Simulation summary

## Co2YP2 (space group No. 129), fixed YRh2P2 cell
r²SCAN results
DOS near E_F (about ±0.2 eV): 0.540 states/eV per atom
spin polarization around the Fermi energy: -20.36 %
largest atomic spin magnetic moment: 1.092 μB

## SnCdCs2TeSe3 (space group No. 8)
LDA results
computed bandgap energy: 1.5 eV

## C18H12Br4 (space group No. 2), 4 GPa
r²SCAN+D3(BJ) results
minimum optical phonon frequency ω_min at the Γ point (imaginary modes negative): 47.68 cm^-1

## 2H-CuYO2
HSE results
computed minimum vertical band gap: 4.114 eV
median optical transition energy: 9.008 eV

## CaO (space group No. 221), 4 GPa
AM05 results
computed bandgap energy: 2.7 eV
measured: CaO (rocksalt, Fm-3m) at ambient pressure: band gap = 6.9 eV

## RhZr2 (space group No. 139)
BEEF-vdW results
computed bandgap energy: 0.0 eV
measured: RhZr2 (I4/mcm): band gap = 0 eV (a metal, no gap)

## ZnNiPt2 (space group No. 139), ferromagnetic (110) planes stacked antiferromagnetically
r²SCAN results
computed bandgap energy: 0.0 eV

## Rh4HfLa2Ge3 (space group No. 115)
MACE-MPA-0 (machine-learned potential) results
remark: without LO-TO splitting
highest optical phonon frequency at Γ: 211 cm^-1

## Al5CoRh4 (space group No. 123)
r²SCAN results
v_t (polycrystal): 3.914 km s⁻¹
Debye temperature derived from elastic moduli: 552.6 K

## In3Al2PSb4 (space group C2), -1.5% biaxial strain in the (001) plane
WC results
m_e*: 0.05 m_e

## AgAu8 (space group No. 139)
LDA results
DOS near E_F (about ±0.2 eV): 0.247 states/eV per atom

## CaPt2Au4 (space group I4/mmm), -2.4% uniaxial strain along [110]
HISS results
DOS near E_F (about ±0.2 eV): 0.262 states/eV per atom

## Al2MgSe4 (space group No. 46), Ima2 ordering
r²SCAN results
computed bandgap energy: 2.1 eV

## Al4BAs4Sb (space group No. 160)
r²SCAN results
mean atomic volume: 22 Å3/atom

## BeMnSe2 (space group No. 115), up-up-down spin configuration
HSE results
largest atomic spin magnetic moment: 4.431 μB
ΔE vs. the calculation with initially parallel spins: -73.53 meV per Mn atom

## W2NbS5Te (space group No. 8), biaxially strained by -1.5% in the (010) plane
r²SCAN+D3(BJ) results
longest W bond length in the first coordination shell: 2.705 Å
relative change in the (010) interplanar spacing: 0.462 %

## HfAg3KTe4 (space group No. 215)
r²SCAN results
hole effective mass (harmonic mean over directions): 0.558 m_e
elastic stiffness coefficient c11: 37.43 GPa
elastic stiffness coefficient c12: 22.04 GPa
elastic stiffness coefficient c44: -2.84 GPa

## Al2NaS3I (space group No. 8), fixed AgAl2S3I cell
HSE results
computed minimum vertical band gap: 3.272 eV

## Ga3RhIr2Zr3 (space group No. 189)
OFR2 results
mean atomic volume: 17 Å3/atom

## Cu2Pt3Mo (space group No. 123), biaxially strained by -1% in the (001) plane
vdW-DF-C09 results
remark: doubtful
DOS near E_F (about ±0.2 eV): 0.587 states/eV per atom

## CuGdSi (space group No. 194)
MACE-MPA-0 (machine-learned potential) results
mean atomic volume: 19 Å3/atom

## CoNiSi (space group No. 129), fixed RuCoSi cell
mBEEF results
DOS near E_F (about ±0.2 eV): 0.627 states/eV per atom
spin polarization around the Fermi energy: -59.02 %
largest atomic spin magnetic moment: 0.870 μB

## C5H4N2O3Te2 (space group No. 2), 2 GPa
HSE06+D3 results
computed bandgap energy: 2.1 eV

## Ba2SiO4 (space group P21/m), -3.6% biaxial strain in the (100) plane
MACE-MPA-0+D3(BJ) (machine-learned potential) results
mean atomic volume: 17 Å3/atom
measured: unstrained Ba2SiO4 (Pnma): volume = 15.84 Å³/atom (diffraction)